First-principles data

Pt4Ni3Sn (I4/mmm), spins alternating (100) planes
functional: optPBE-vdW
magnetic moment per atom: 0.00 μB per atom

Hf2Zr2S5Se3 (Pm), +1.5% shear strain between [100] and [010]
functional: r2SCAN+D3(BJ)
average nearest-neighbor distance ⟨dNN⟩: 2.570 angstrom
shortest S–neighbor distance in the first coordination shell: 2.527 angstrom
longest S bond length in the first coordination shell: 2.575 angstrom

Ta2Te9 (C2/c)
functional: r2SCAN+D3(BJ)
computed E_gap: 0.34 eV

BeTe (F-43m), +0.8% biaxial strain in the (111) plane
functional: LDA+SOC
conduction-band effective mass: 0.35 mₑ

orthorhombic I (Cmce)
functional: r2SCAN+D3(BJ)
conduction-band effective mass: 1.37 mₑ

wurtzite GeC (P63mc)
functional: GGA-PBEsol
relative energy vs. the R3m polymorph: 2.06 meV per atom

Ti3V3Ir2 (R32)
functional: LDA
remark: doubtful: it includes the strain energy of another functional's geometry
E_form: -0.55 eV per atom

V5Pd (C2/m), -2.25% biaxial strain in the (001) plane
functional: r²SCAN
longest Pd bond length in the first coordination shell: 3.015 angstrom
out-of-plane strain normal to (001): 2.235 %

TiSi3O8 (P2/m), +0.5% biaxial strain in the (001) plane
functional: LDA
computed minimum direct band gap: 1.073 eV

Rb2SeCl6 (Fm-3m)
functional: TASK
direction-averaged hole mass mh (harmonic mean): 2.686 mₑ

Ge2Bi2Se5, 2D sheet, +0.5% biaxial strain in its plane
functional: r²SCAN
valence band maximum below the vacuum level: 5.66 eV

Ti3NbCoAl5 (P4mm), -1% uniaxial strain along [001]
functional: GGA-PBEsol
volume per atom: 14.9 Å³ per atom

Cr2B (Fddd)
functional: PBEsol+DMFT
maximum long-time d-shell magnetic moment in the paramagnetic phase: 0.214 μB
largest instantaneous d-shell magnetic moment: 1.916 μB
QP mass enhancement: 1.250

CsK3Cl8F4 (I4/mmm)
functional: r²SCAN
E_form: -1.54 eV per atom

Ti2Nb4Mo8AlAg (C2/m), +1.6% uniaxial strain along [100]
functional: r2SCAN+SOC
average DOS within approximately ±0.4 eV of the Fermi level: 0.949 states/eV per atom

NaSnPO5 (C2/c)
functional: HSE
mass per unit volume: 4.342 g/cm^3
average nearest-neighbor distance ⟨dNN⟩: 1.718 angstrom
lattice parameter a: 6.836 angstrom
b-axis lattice constant: 8.702 angstrom
lattice parameter c: 7.170 angstrom
β (conventional cell): 115.0 °

GaAs5Se6Te3 (P3m1), +1.5% biaxial strain in the (0001) plane
functional: SOGGA
remark: doubtful: the gap is so narrow that the bands may be crossed or inverted
computed E_gap: 0.09 eV

Ba4In4AsP3 (Pm)
functional: PET-OMAD-S (machine-learned potential)
volume per atom: 29.8 Å³ per atom

NbNi4Co (F-43m)
functional: LDA
magnetic moment per atom: 0.27 μB per atom

Ti2GaN (P63/mmc), +2.25% uniaxial strain along [0001], other dimensions held
functional: TASK
computed E_gap: 0.00 eV

UBiTe (P4/nmm)
functional: mBEEF
average DOS within approximately ±0.2 eV of the Fermi level: 0.885 states/eV per atom
spin polarization ratio near the Fermi energy: 77.49 %
maximum local spin moment: 2.700 μB

LuZnF5 (C2/c)
functional: PET-OMat-S (machine-learned potential)
bulk modulus B: 93 GPa

Sn5SSe8Te (P3m1)
functional: rev-vdW-DF2
E_form: -0.32 eV per atom

VNi3 (P63/mmc)
functional: HSE
elastic tensor component C33: 411.7 GPa
elastic tensor component C44: 72.30 GPa
Voigt-Reuss-Hill Poisson ratio ν_VRH: 0.310
polycrystalline longitudinal elastic wave velocity vl: 6.559 km/s
shear sound speed (polycrystalline): 3.442 km/s
θD from the mean sound velocity: 518.8 K

Co2MgSi (Fm-3m)
functional: vdW-DF
average DOS within approximately ±0.2 eV of the Fermi level: 0.651 states/eV per atom
Fermi velocity averaged over the Fermi surface: 2.463 10⁵ m/s

Pb2STe (R3m), +1% biaxial strain in the (0001) plane
functional: GGA-PBEsol
direction-averaged hole mass mh (harmonic mean): 0.117 mₑ
strain energy per atom: 1.248 meV per atom
mean biaxial stress (tension positive): 0.699 GPa

Fe5BGe2 (I4/mcm), on the lattice of Fe5BSi2
functional: GGA-PBEsol
elastic tensor component C13: 145.7 GPa
elastic tensor component C33: 366.9 GPa
elastic tensor component C44: 75.57 GPa
maximum local spin moment: 1.872 μB
Voigt-Reuss-Hill Poisson ratio ν_VRH: 0.316
polycrystalline longitudinal elastic wave velocity vl: 6.647 km/s

ZrAl5C4 (P3m1)
functional: SCAN
remark: doubtful: it includes the strain energy of another functional's geometry
E_form: -0.01 eV per atom

Ti3TaZn2C2 (P3m1)
functional: PET-MAD-S 1.6 (machine-learned potential)
E_form: -0.65 eV per atom

C4H4GaI3N2 (P-1)
functional: rVV10
remark: without LO-TO splitting
highest Γ-point phonon frequency: 3109 1/cm

C6H8N2O2 (P21/c)
functional: r2SCAN+D3(BJ)
volume per atom: 8.4 Å³ per atom
observed: volume = 9.31 Å³/atom (293 K, diffraction)

Ta3Y2S6 (R32)
functional: PET-MAD-S 1.6 (machine-learned potential)
elastic tensor component C44: 83.68 GPa
Voigt-Reuss-Hill Poisson ratio ν_VRH: 0.242
polycrystalline longitudinal elastic wave velocity vl: 5.315 km/s
shear sound speed (polycrystalline): 3.100 km/s
θD from the mean sound velocity: 383.6 K